* TiPtNi2Si4 [Pm], +1.6% biaxial strain in the (001) plane, other dimensions held: PBE DOS within ~0.2 eV of E_F 0.360 states/eV per atom, strain energy 6.611 meV/atom, mean biaxial stress (tension positive) 4.525 GPa
* ordered Sn₀.₅Ge₀.₅O [P4/nmm]: SCAN calculated band gap E_g 0.89 eV
* MoN₂Nb [P-3m1]: PET-OMat-S (machine-learned potential) (remark: without LO-TO splitting) ω_max(Γ) 506 1/cm
* Cl₆CsKTe [F-43m], uniaxial strain ∥ [110]: +1%: PBEsol (remark: doubtful) conduction-band effective mass 0.66 m0
* MoSi₄Ti₂Zr [Pmm2]: r2SCAN formation energy per atom -0.42 eV per atom
* BiSb₃SeTe₅ [Cm], (100)-plane biaxial strain: -1.2%: PBE+D3(BJ) (remark: doubtful: the gap is so narrow that the bands may be crossed or inverted) calculated direct gap E_g,dir 0.109 eV
* ordered Al₀.₂₅Ga₀.₇₅N [P3m1], uniaxial strain ∥ [11-20]: -0.75%: PBEsol V/N 11.1 Å^3/atom
* CMoSiW [Pmm2], (100)-plane biaxial strain: +1%: MS2 DOS within ~0.2 eV of E_F 0.483 states/eV per atom, average v_F 3.655 10⁵ m/s
* HfO₄Sn [P-4m2]: PBE cell parameter a 3.594 Å, cell length c 5.404 Å, density ρ 8.591 g cm⁻³, ⟨d_NN⟩ 2.050 Å
* Cl₂NbS₂, ultrathin sheet, at the lattice parameters of NbS₂Br₂: LDA calculated direct gap E_g,dir 1.519 eV
* zinc-blende GaN [F-43m]: GW (G0W0@LDA) calculated band gap E_g 3.04 eV; vs measured: band gap = 3.3 eV (zincblende, 0 K, direct)
* LaNi3Pb2 [P6/mmm], at 3 GPa: PBE ΔV/V_0 -3.227 %
* Co2NiSn6 [P-3m1]: PBEsol DOS within ~0.2 eV of E_F 0.365 states/eV per atom
* magnesium sulfide [P6₃mc]: PBEsol (remark: without LO-TO splitting) ω_max(Γ) 393 1/cm; vs measured: MgS (Fm-3m): highest zone-centre phonon = 240 cm⁻¹ (infrared spectroscopy)
* L10 FeNi [P4/mmm], uniaxial strain ∥ [100]: +1%: PBEsol net magnetization 1.59 μ_B/atom; vs measured: unstrained Fe0.5Ni0.5 (alloy, Fm-3m): saturation moment per atom = 1.56 μB (single crystal, 300 K, disordered, volume magnetization)
* Rb4CuAsBr3 [P-6m2]: PET-OMat-S (machine-learned potential) (remark: without LO-TO splitting) ω_max(Γ) 396 1/cm
* NiPd₂Si₆ [I4/mmm]: PET-OMat-S (machine-learned potential) V/N 15.3 Å^3/atom
* NaTlO [P63mc]: WC directionally averaged hole effective mass (harmonic mean) 1.539 m0
* ZrNiSi2 [Pmn21], -1.5% biaxial strain in the (010) plane: LDA DOS within ~0.2 eV of E_F 0.284 states/eV per atom
* NbW3S8 [Imm2]: WC DOS within ~0.4 eV of E_F 0.229 states/eV per atom
* MoN₆W₅ [Imm2]: r2SCAN V/N 10.4 Å^3/atom
* C₂SiZr [P3m1], (0001)-plane biaxial strain: +0.8%: PBEsol directionally averaged hole effective mass (harmonic mean) 1.067 m0, strain energy 1.703 meV/atom, mean biaxial stress (tension positive) 2.565 GPa
* β-gallium(II) sulfide, (0001)-plane biaxial strain: +4.5%, cell clamped out of plane: PBE+D3 strain energy 33.04 meV/atom, mean biaxial stress (tension positive) 5.003 GPa
* FeNiPt [P3m1], (0001)-plane biaxial strain: +1%: PBEsol V/N 12.7 Å^3/atom
* ordered Zr₀.₂₅Ti₀.₇₅WSi₂ [Pm], uniaxial strain ∥ [100]: -0.75%: MACE-MPA-0 (machine-learned potential) (remark: doubtful: it relaxed to a cell whose proportions differ from the given one's by over 8%) V/N 14.7 Å^3/atom
* Cl₂NiO₈, ultrathin sheet: RPBE+U electron affinity χ 4.48 eV
* C₂N₂O₂Sr [C2/c]: PBEsol average first-shell bond length around the O site 1.223 Å
* trigonal tellurium [P3₁21]: r2SCAN+D3(BJ) lowest zone-center optical phonon frequency (negative if imaginary) 88.34 1/cm
* Au4GaSb [R3]: PBEsol density ρ 14.24 g cm⁻³, ⟨d_NN⟩ 2.773 Å, cell parameter a 5.495 Å, cell length c 13.10 Å, mean bond length between the Sb site and its 12 nearest neighbours 3.099 Å
* TaW [Cmmm], (001)-plane biaxial strain: -1.2%: PBEsol V/N 16.3 Å^3/atom
* manganese sulfide [R-3m], (0001)-plane biaxial strain: -0.8%: PBE maximum spin magnetic moment on a single atom 4.061 Bohr magnetons; vs measured: unstrained MnS (Fm-3m): ordered moment = 4.54 μB (powder, for Mn, 4.2 K, neutron diffraction)
* zinc-blende AlP [F-43m], -0.75% uniaxial strain along [001]: r2SCAN calculated band gap E_g 1.80 eV; vs measured: unstrained AlP (cubic, F-43m): band gap = 2.42 eV